Calculated properties

Within r²SCAN, a neutral niobium vacancy defect (VNb) in orthorhombic Cu$_{3}$NbS$_{2}$Te$_{2}$ (Cmm2) (supercell of 32 atoms) (remark: doubtful: the moment doesn't fit the electron count, so bands are partly filled on this k-mesh) is found to have a calculated max. energy gap near E$_{F}$ of 0.745 eV and a calculated ε(lowest unoccupied) − ε(highest occupied) of 0.000 eV. Within HSE06, rutile magnesium fluoride (P4$_{2}$/mnm) is found to have a calculated max. energy gap near E$_{F}$ of 9.395 eV and a calculated ε(lowest unoccupied) − ε(highest occupied) of 9.395 eV. When it is measured, the band gap is 12.0 eV. A neutral Mg vacancy in MgCd2ZnO4 (P1) (32-atom cell) was studied in HSE06 (remark: doubtful), where its calculated max. energy gap near E$_{F}$ equals 0.940 eV. Within PBEsol, neutral antisite germanium on the silicon sublattice (GeSi) in monoclinic Al$_{2}$GeSiO$_{7}$ (Cc) (supercell of 44 atoms) (remark: doubtful: the cell isn't fully relaxed) is found to have a calculated max. energy gap near E$_{F}$ of 4.084 eV and a calculated ε(lowest unoccupied) − ε(highest occupied) of 4.084 eV. Within DSH, trigonal lithium hexafluorotitanate (P$\bar{3}$1m) is found to have a calculated max. energy gap near E$_{F}$ of 10.58 eV and a calculated ε(lowest unoccupied) − ε(highest occupied) of 10.58 eV. Within B1WC, a substitutional oxygen impurity at the phosphorus site (OP) (site 2 of 2) in tetragonal Sr$_{8}$AuP$_{5}$ (I$\bar{4}$) (1 out of 10) is found to have a calculated max. energy gap near E$_{F}$ of 0.868 eV, a net spin magnetic moment per cell of 1 μ_B and a maximum atom-resolved spin moment of 0.046 μ_B. cubic MgZn$_{3}$Se$_{4}$ (P$\bar{4}$3m) was studied in r²SCAN, where its calculated max. energy gap near E$_{F}$ equals 2.130 eV and its calculated ε(lowest unoccupied) − ε(highest occupied) equals 2.130 eV. A neutral gallium vacancy defect (VGa) (next to 1 As and 3 P) in orthorhombic Ga$_{3}$P$_{2}$As (Pmn2$_{1}$) (supercell of 24 atoms) was studied in HSE06, where its calculated max. energy gap near E$_{F}$ equals 1.362 eV and its calculated ε(lowest unoccupied) − ε(highest occupied) equals 0.000 eV. Within HSE06, a substitutional silicon impurity at the aluminum site (SiAl) (site 2 of 2) in trigonal Sc$_{2}$InAl$_{3}$N$_{6}$ (P$\bar{3}$m1) (1 out of 12) is found to have a calculated max. energy gap near E$_{F}$ of 2.161 eV and a calculated ε(lowest unoccupied) − ε(highest occupied) of 0.000 eV. A substitutional tungsten impurity at the iron site (WFe) (site 1 of 2) in orthorhombic iron disilicide (Cmce) (with 12.5% tungsten) was studied in HSE06, where its calculated max. energy gap near E$_{F}$ equals 0.713 eV and its calculated ε(lowest unoccupied) − ε(highest occupied) equals 0.713 eV. In experiments on undoped FeSi2 (beta (orthorhombic), Cmce), the band gap is 0.81 eV (single crystal, 4 K, optical transmission). Within r²SCAN, a substitutional tin impurity at the indium site (SnIn) (site 3 of 4) in monoclinic In$_{4}$Ga$_{3}$N$_{7}$ (Cm) (1 out of 12) is found to have a calculated max. energy gap near E$_{F}$ of 0.222 eV and a calculated ε(lowest unoccupied) − ε(highest occupied) of 0.000 eV. Within HSE06, a neutral Bi-on-Te antisite (6-fold site) in BiTeO4 (Cc) (24-atom cell) is found to have a calculated max. energy gap near E$_{F}$ of 2.139 eV and a calculated ε(lowest unoccupied) − ε(highest occupied) of 0.000 eV. A substitutional nitrogen impurity at the oxygen site (NO) (site 5 of 5) in monoclinic CaH$_{2}$ZnSiO$_{5}$ (Cc) (1 out of 20) was studied in r²SCAN, where its calculated max. energy gap near E$_{F}$ equals 2.316 eV and its calculated ε(lowest unoccupied) − ε(highest occupied) equals 1.388 eV. Within HSE06, a substitutional antimony impurity at the phosphorus site (SbP) in monoclinic ferrous pyrophosphate (C2/m) (1 out of 6) (remark: doubtful: the cells may be in different spin or electronic states, so their differences needn't come from the stated change) is found to have a calculated max. energy gap near E$_{F}$ of 0.973 eV and a calculated ε(lowest unoccupied) − ε(highest occupied) of 0.932 eV. A neutral silver self-interstitial ($\mathrm{Ag_{i}}$) in tetragonal ScAg$_{2}$GaS$_{4}$ (I$\bar{4}$) (supercell of 32 atoms) was studied in PBEsol, where its calculated max. energy gap near E$_{F}$ equals 1.549 eV and its calculated ε(lowest unoccupied) − ε(highest occupied) equals 0.000 eV. Within HSE06, a substitutional germanium impurity at the sulfur site (GeS) in tetragonal silver gallium sulfide (1 out of 16) (remark: doubtful) is found to have a calculated max. energy gap near E$_{F}$ of 0.797 eV. Experiment gives undoped AgGaS2 (chalcopyrite, I-42d) a band gap of 2.55 eV. Br substituting for Te (site 2 of 3) in Mg2Cd3Se2Te3 (Cm) (1 in 9) was studied in WC, where its calculated max. energy gap near E$_{F}$ equals 0.967 eV and its calculated ε(lowest unoccupied) − ε(highest occupied) equals 0.000 eV. A substitutional gold impurity at the zinc site (AuZn) in zinc-blende ZnS (F$\bar{4}$3m) (with 6.25% gold) was studied in PBEsol, where its calculated max. energy gap near E$_{F}$ equals 1.643 eV and its calculated ε(lowest unoccupied) − ε(highest occupied) equals 0.000 eV. Measurements on undoped ZnS (zinc blende, F-43m) find a band gap of 3.7 eV. Within r2SCAN0, neutral antisite mercury on the tellurium sublattice (HgTe) (next to 1 Cd and 3 Hg) in trigonal CdHgSeTe (P3m1) (supercell of 32 atoms) (remark: doubtful) is found to have a calculated max. energy gap near E$_{F}$ of 0.833 eV and a calculated ε(lowest unoccupied) − ε(highest occupied) of 0.833 eV. Within HSE12, a N_O center (site 2 of 2) in rhombohedral LaScBi2O6 (R3, No. 146) (1 in 24) is found to have a calculated max. energy gap near E$_{F}$ of 2.657 eV, a calculated ε(lowest unoccupied) − ε(highest occupied) of 2.657 eV, a net spin magnetic moment per cell of 1 μ_B and a maximum atom-resolved spin moment of 0.683 μ_B. A neutral O vacancy (next to 5 Li and 1 Np) in Li4NpO5 (I4/m) (30-atom cell) was studied in HSE06 (remark: doubtful), where its calculated max. energy gap near E$_{F}$ equals 1.951 eV. Within r2SCAN+D3(BJ)-ATM, CdAlSbTe (R3m) is found to have a calculated max. energy gap near E$_{F}$ of 1.526 eV and a calculated ε(lowest unoccupied) − ε(highest occupied) of 1.526 eV. Within DD-r2SCANH, a substitutional hafnium impurity at the silver site (HfAg) in tetragonal silver indium telluride (I$\bar{4}$2d) (1 out of 10) is found to have a calculated max. energy gap near E$_{F}$ of 0.764 eV. When undoped AgInTe2 (I-42d) is measured, the band gap is 1.0 eV (bulk). Within HSE06, a substitutional indium impurity at the gallium site (InGa) in tetragonal Ga$_{2}$S$_{2}$Te (I4$_{1}$md) (1 out of 12) is found to have a calculated max. energy gap near E$_{F}$ of 2.982 eV and a calculated ε(lowest unoccupied) − ε(highest occupied) of 2.982 eV. Rh substituting for Sr in SrSiO3 (Pm-3m) (1 in 8) was studied in HSE06, where its calculated max. energy gap near E$_{F}$ equals 2.904 eV, its calculated ε(lowest unoccupied) − ε(highest occupied) equals 2.904 eV, its net spin magnetic moment per cell equals 3 μ_B and its maximum atom-resolved spin moment equals 2.500 μ_B. Within B3PW91, a substitutional gold impurity at the selenium site (AuSe) (site 2 of 2) in orthorhombic selenium dioxide (Pmc2$_{1}$) (1 out of 8) is found to have a calculated max. energy gap near E$_{F}$ of 2.304 eV, a calculated ε(lowest unoccupied) − ε(highest occupied) of 2.304 eV, a net spin magnetic moment per cell of 1 μ_B and a maximum atom-resolved spin moment of 0.341 μ_B. Within PBE0-1/3, P substituting for N in LaHfNO2 (I212121) (1 in 6) is found to have a calculated max. energy gap near E$_{F}$ of 4.012 eV and a calculated ε(lowest unoccupied) − ε(highest occupied) of 4.012 eV. In experiments on undoped LaHfNO2 (Pnma), the band gap is 3.35 eV. A substitutional carbon impurity at the selenium site (CSe) in chalcopyrite copper gallium diselenide (1 out of 20) was studied in PBEsol, where its calculated max. energy gap near E$_{F}$ equals 0.225 eV and its calculated ε(lowest unoccupied) − ε(highest occupied) equals 0.000 eV. In experiments on undoped CuGaSe2 (chalcopyrite, I-42d), the band gap is 1.7 eV (direct). Within HSE06, a substitutional phosphorus impurity at the carbon site (PC) (next to 4 Si) in orthorhombic SnSi$_{5}$C$_{6}$ (C222) (1 out of 12) is found to have a calculated max. energy gap near E$_{F}$ of 1.513 eV and a calculated ε(lowest unoccupied) − ε(highest occupied) of 0.000 eV. Within HSE06, monoclinic Al$_{5}$NAs$_{4}$ (Cm) is found to have a calculated max. energy gap near E$_{F}$ of 1.321 eV and a calculated ε(lowest unoccupied) − ε(highest occupied) of 1.321 eV. A neutral oxygen self-interstitial ($\mathrm{O_{i}}$) in tetragonal potassium perrhenate (I4$_{1}$/a) (supercell of 24 atoms) was studied in optB86b-vdW, where its calculated max. energy gap near E$_{F}$ equals 2.903 eV and its calculated ε(lowest unoccupied) − ε(highest occupied) equals 2.903 eV. Within HSE06, a neutral S vacancy (next to 4 Zn) in MgZn5S3Se3 (Cm) (36-atom cell) is found to have a calculated max. energy gap near E$_{F}$ of 2.516 eV and a calculated ε(lowest unoccupied) − ε(highest occupied) of 2.516 eV.